First-principles data

| Crystal | Space group | Case | Theory | Remark | Volume [Å³/atom] | experiment |
|---|---|---|---|---|---|---|
| cubic W$_3$V | Fm-3m, cubic | - | mBEEF | - | 15 | - |
| triclinic SnGe$_7$Si$_4$ | P1, triclinic | - | LDA | - | 22 | - |
| tetradymite-type Sb2SeTe2 | R-3m | at 2 GPa | r2SCAN+D3(BJ) | - | 29 | Sb2SeTe2 (R-3m) at ambient pressure: volume 30.32 Å³/atom (302 K, diffraction) |
| Mn3FeAl4 | P4/mmm | +1.5% biaxial strain in the (110) plane | HSE03 | doubtful: it relaxed to a cell whose proportions differ from the given one's by over 8% | 15 | - |